Simulation summary

At the PBE level, Ga3InAl2N6 in C2/m, No. 12 shows a volume of 10 Å³ per atom.
At the LDA level, In4AsP2N in P-42m, No. 111 shows a volume of 23 Å³ per atom.
At the r2SCAN level, beta-MoSi2 in P6222 shows a volume of 13 Å³ per atom. In experiments on MoSi2 (I4/mmm), the volume is 13.42 Å³/atom (diffraction).
At the PBE level, Hf2S in P63/mmc, No. 194 shows a volume of 20 Å³ per atom.
According to PET-OMAD-S (machine-learned potential), rocksalt MgS in Fm-3m, No. 225 has a volume of 17 Å³ per atom. As measured, it has a volume of 17.61 Å³/atom (diffraction).
According to PET-MAD-S 1.6+D3(BJ) (machine-learned potential), Ag2BrI in R3m has a volume of 32 Å³ per atom.
At the LDA level, tetragonal GeO2 shows a volume of 9 Å³ per atom. Experimentally, it has a volume of 9.26 Å³/atom (diffraction).
At the PET-OMat-S+D3(BJ) (machine-learned potential) level, KCl in Pm-3m, No. 221 shows a volume of 27 Å³ per atom. In the lab, KCl (Fm-3m) shows a volume of 31.15 Å³/atom (diffraction).
According to PET-OMat-S (machine-learned potential), VTaTi2Si4 in Pmmm, No. 47 has a volume of 15 Å³ per atom.
According to LDA, AlGaAs2 in P3m1 has a volume of 23 Å³ per atom.
At the PBE level, ordered Sn0.6Ge0.4 in P4/mbm, No. 127 shows a volume of 24 Å³ per atom.
According to PBEsol, MnTe in P63/mmc, No. 194 (remark: not the ground state) has a volume of 21 Å³ per atom. In experiments on MnTe (Fm-3m), the volume is 26.73 Å³/atom (diffraction).